Simulation summary

| compound | space group | case | theory | remark | result | observed |
|---|---|---|---|---|---|---|
| orthorhombic NiSi | Pmmn | uniaxial strain ε = -2.25% along [100] | TPSS | - | density of electronic states g(E) within roughly 0.2 eV on either side of the Fermi level 0.270 states/eV per atom; avg. Fermi velocity vF 5.770 10⁵ m/s; strain energy 1.414 meV/atom; σ_uniaxial (tensile > 0) -1.418 GPa | - |
| Ca3P2 | P-3m1 | -1% uniaxial strain along [11-20] | GLLB-SC | - | CBM effective mass 0.66 m_e | - |
| tetragonal MgSiSr | P4/nmm | - | PET-OMAD-S (machine-learned potential) | - | lowest zone-centre optic mode frequency (negative when imaginary) 98.63 cm^-1 | - |
| monoclinic GaIn3N4 | P2/m | - | PET-MAD-S 1.6 (machine-learned potential) | - | volume 12 A^3/atom | - |
| hexagonal CuRh | P-6m2 | - | DFT-PBEsol | - | theoretical density 10.87 g/cm^3; average nearest-neighbor distance 2.611 angstrom; length of lattice vector a 2.629 angstrom; unit-cell parameter c 4.249 angstrom; mean distance d_avg of the 12 nearest atoms from the Cu site 2.620 angstrom | - |
| orthorhombic HfO8TiZr2 | C222 | uniaxial strain ε = +1.6% along [001] | PET-OMat-S (machine-learned potential) | without LO-TO splitting | highest-frequency Γ mode without LO–TO splitting 784 cm^-1 | - |
| rhombohedral BrPSnY | R3m | - | rVV10 | - | volume 29 A^3/atom | - |
| orthorhombic Nb4Ta | Fmmm | - | PET-OMat-S (machine-learned potential) | - | volume 18 A^3/atom | - |
| rhombohedral Co3NiSi4 | R3 | - | AM05 | - | volume 11 A^3/atom | - |
| trigonal MoO9W2 | P-3m1 | uniaxial strain ε = +0.8% along [0001] | DFT-PBEsol | - | length of lattice vector a 5.362 angstrom; unit-cell parameter c 6.637 angstrom; theoretical density 6.106 g/cm^3; average nearest-neighbor distance 1.900 angstrom; shortest W–X distance (X in the first shell) 1.905 angstrom; largest W–ligand distance in the first coordination shell 1.906 angstrom | - |
| trigonal Al3In3NSb5 | P3m1 | - | rev-vdW-DF2 | - | density of electronic states g(E) within roughly 0.4 eV on either side of the Fermi level 0.163 states/eV per atom | - |
| IrCo3Si4 | R3 | - | GFN1-xTB (tight binding) | - | C44 66.05 GPa; isotropic Poisson ratio (VRH) 0.338; polycrystalline longitudinal sound velocity 5.623 km/s; transverse elastic wave velocity in the polycrystal 2.779 km/s; Debye temperature from elastic constants 401.8 K | - |
| WMoS2Te2 | P-6m2 | at 2 GPa | hybrid DFT (HSE06) | doubtful: the step to a band edge, which was taken from another method's bands, may not hold here | computed bandgap energy 0.2 eV | - |
| hexagonal NSc | P63/mmc | at p = 10 GPa | DFT-PBE | - | computed bandgap energy 0.3 eV | NSc (Fm-3m) at ambient pressure: band gap = 0.9 eV |
| tetragonal N2NbTi | P4/mmm | - | DFT-PBEsol | - | bulk modulus 318 GPa | - |
| rock-salt AsLa | Fm-3m | - | DFT-PBE | - | volume 30 A^3/atom | volume = 28.72 Å³/atom (diffraction) |
| trigonal ClCrSb | P3m1 | - | r2SCAN+rVV10 | not the ground state | density of electronic states g(E) within roughly 0.2 eV on either side of the Fermi level 0.481 states/eV per atom; avg. Fermi velocity vF 3.328 10⁵ m/s; spin polarization ratio near the Fermi energy 58.64 %; largest single-site spin moment (m_max) 3.670 Bohr magnetons | - |
| β-Si3N4 | P63/m | - | HSE06@PBE | - | computed bandgap energy 5.7 eV | Si3N4 (amorphous): band gap = 5.0 eV (298 K) |
| tetragonal Pd | I4/mmm | - | EAM (force field) | doubtful: the cell is unstable against strain in DFT | C11 179.6 GPa; C12 202.9 GPa; C13 164.8 GPa; C33 201.2 GPa; C44 64.52 GPa | - |
| GeZrCSn | P3m1 | - | DFT (LDA) | doubtful: it includes the strain energy of another functional's geometry | formation enthalpy 0.4 eV/atom | - |
| BaSrHf2O6 | P4/mmm | at 5 GPa | DFT-PBE | - | volume 14 A^3/atom | - |
| rhombohedral InN5Sc4 | R-3m | (0001) plane strained biaxially by +1.6% | DFT-PBE | - | strain energy 7.964 meV/atom; mean in-plane stress σ∥ (positive = tensile) 6.763 GPa | - |
| rhombohedral CdMg2Se8Zn5 | R3m | (0001) plane strained biaxially by -1% | DFT-PBEsol | - | computed bandgap energy 1.1 eV | - |
| tetragonal HfO9Sr3Zr2 | P4/mmm | - | DFT (LDA) | doubtful: it includes the strain energy of another functional's geometry | formation enthalpy -3.8 eV/atom | - |
| orthorhombic AgCrCuO3 | Pnna | - | PBE+U | - | length of lattice vector a 5.553 angstrom; b-axis lattice constant 5.951 angstrom; unit-cell parameter c 8.451 angstrom | - |
| wurtzite MgO | P63mc | uniaxial strain ε = +2.4% along [0001] | PBE+D3(BJ) | - | strain energy 1.225 meV/atom; σ_uniaxial (tensile > 0) 1.671 GPa | - |
| tetragonal CaPb | I4/mmm | in the CaIn lattice | DFT-PBEsol | - | density of electronic states g(E) within roughly 0.4 eV on either side of the Fermi level 0.498 states/eV per atom | - |
| cubic perovskite BaO3Ti | - | (001) plane strained biaxially by -0.8% | rigid-ion Morse (force field) | - | volume 13 A^3/atom | unstrained BaO3Ti (Pm-3m): volume = 12.86 Å³/atom (diffraction) |
| w-BN | P63mc | -3% uniaxial strain along [11-20], other dimensions held | HSE06@PBE | - | computed lowest direct bandgap 9.832 eV | BN (hexagonal (layered), P63/mmc): smallest direct gap = 6.42 eV (film, 300 K, photocurrent excitation spectroscopy) |
| ThCr2Si2-type LaCo2P2 | I4/mmm | - | vdW-DF-C09 | - | total magnetic moment per atom 0.2 Bohr magnetons per atom | saturation moment per atom = 0.156 μB (tetragonal, magnetic measurement) |
| In6NP3Sb2 | P3m1 | - | DFT-PBE | - | volume 28 A^3/atom | - |
| In8SeS4Te3 | Cmm2 | +0.75% uniaxial strain along [001] | DFT-PBEsol | - | volume 27 A^3/atom | - |